Computed values

In experiments on TiO2 (P42/mnm), the shear modulus is 111.5 GPa (rutile, polycrystal, 298 K), the Young's modulus is 293 GPa (rutile, isotropic average), the C11 is 273 GPa (rutile, single crystal, 293 K), the C12 is 176 GPa (rutile, single crystal, 293 K), the C13 is 147 GPa (rutile, single crystal) and the C33 is 480 GPa. With MACE-MPA-0+D3(BJ) (machine-learned potential), we obtain for rutile TiO2 in P4_2/mnm, No. 136 a G_VRH of 99.85 GPa, a Young's modulus (Voigt–Reuss–Hill average) of 258.3 GPa, a second-order elastic constant C11 of 251.8 GPa, a second-order elastic constant C12 of 189.5 GPa, a second-order elastic constant C13 of 144.8 GPa and a second-order elastic constant C33 of 439.8 GPa.

With PET-OMat-S (machine-learned potential), we obtain for Au2CoSn in P-6m2 (remark: not the ground state; doubtful: it relaxed to a cell whose proportions differ from the given one's by over 8%) a second-order elastic constant C44 of 36.69 GPa and a polycrystalline Poisson's ratio ν (Hill average) of 0.428.

With GFN1-xTB (tight binding), we obtain for the aluminum phosphide AlP in P-6m2, No. 187 a ΔE relative to the WZ phase of 331.1 meV atom⁻¹.

With DFT-PBE, we obtain for the lutetium gallium aluminum oxide LuGaAl2O6 in R3, No. 146 a lowest optical phonon frequency at Γ (imaginary shown as negative) of 141.7 cm⁻¹, a direction-averaged optical dielectric constant of 3.940, a long-wavelength refractive index n_∞ averaged over polarisation directions of 1.985 and a birefringence (n_e − n_o) of -0.008.